Simulation summary

At the HSE12s level, Ir$_5$Pt in Cmmm, no. 65 (-1% isotropic strain within the (001) plane) shows a V/N of 13.9 Å^3/atom.
According to MACE-MPA-0 (machine-learned potential), In3AlN3Sb in R3m has a V/N of 19.9 Å^3/atom.
According to PET-OMat-S (machine-learned potential), antiperovskite Sc3InN in Pm-3m (-1.2% uniaxial strain along [110]) has a V/N of 17.8 Å^3/atom. As measured, unstrained Sc3InN (Pm-3m) has a volume of 17.60 Å³/atom (diffraction).
According to r2SCAN+D4, Ba2BiSbO5 in P21 has a V/N of 18.1 Å^3/atom.
At the r2SCAN+D3(BJ) level, Cd$_3$Zn$_2$Se$_2$Te$_3$ in R3m, no. 160 (+1.5% isotropic strain within the (0001) plane) shows a V/N of 30.0 Å^3/atom.
According to PBEsol, silicon diselenide in I-42d, no. 122 has a V/N of 25.4 Å^3/atom. Experimentally, SiSe2 (Ibam) has a volume of 28.25 Å³/atom (diffraction).
According to r2SCAN, ordered Na$_{0.5}$K$_{0.5}$F in R-3m, no. 166 has a V/N of 15.1 Å^3/atom.
At the PBEsol+D3 level, rock-salt sodium fluoride (+3% isotropic strain within the (111) plane) shows a V/N of 12.6 Å^3/atom. In the lab, unstrained NaF (Fm-3m) shows a volume of 12.44 Å³/atom (303 K, diffraction).
At the PET-OMat-S (machine-learned potential) level, YAgSSe in Cmm2, no. 35 (+1.5% uniaxial deformation along [010]) shows a V/N of 23.5 Å^3/atom.
According to r2SCAN, Zr$_4$Ta$_4$CuAu$_3$ in I4mm, no. 107 has a V/N of 18.8 Å^3/atom.
At the N12 level, TaNb2V2 in Cmcm (remark: doubtful: it relaxed to a cell whose proportions differ from the given one's by over 8%) shows a V/N of 15.9 Å^3/atom.
According to r2SCAN+SOC, cadmium stannate in Pbam, no. 55 has a V/N of 12.7 Å^3/atom. In the lab, it shows a volume of 12.51 Å³/atom (diffraction).
According to r2SCAN, Ba2CaSnTe4 in P2/m has a V/N of 38.2 Å^3/atom.
At the r2SCAN+D4 level, Ba$_2$NF in R-3m, no. 166 (+2.4% isotropic strain within the (0001) plane) shows a V/N of 23.3 Å^3/atom.
According to HSE06, IrRh$_2$Al$_3$ in Cmmm, no. 65 has a V/N of 13.2 Å^3/atom.
According to PBEsol, Ti$_3$Co$_6$Ni$_2$Pt in C2/m, no. 12 has a V/N of 11.6 Å^3/atom.
According to r2SCAN, PbSi$_2$Ge$_3$ in Imm2, no. 44 has a V/N of 24.2 Å^3/atom.
At the TPSS level, LaScGe$_2$ in Amm2, no. 38 shows a V/N of 23.4 Å^3/atom.
According to HISS, HfMnAu$_4$ in C2/m, no. 12 has a V/N of 17.9 Å^3/atom.
At the GFN1-xTB (tight binding) level, Ga$_2$AlBP$_4$ in Amm2, no. 38 (-4.5% uniaxial deformation along [010]) shows a V/N of 19.2 Å^3/atom.
According to r2SCAN, LaZrZn$_2$Sb$_2$ in P-3m1, no. 164 has a V/N of 23.5 Å^3/atom.
At the SevenNet-l3i5 (machine-learned potential) level, rhombohedral BeHgZn2S4 (beryllium mercury zinc sulfide) in R3m shows a V/N of 20.3 Å^3/atom.
According to MACE-MPA-0 (machine-learned potential), Ca2AuGa3 in Cm (-1.6% uniaxial strain along [001]) has a V/N of 21.7 Å^3/atom.
According to r2SCAN+SOC, Pb$_5$C$_2$Ge$_2$Sn in R3m, no. 160 has a V/N of 25.6 Å^3/atom.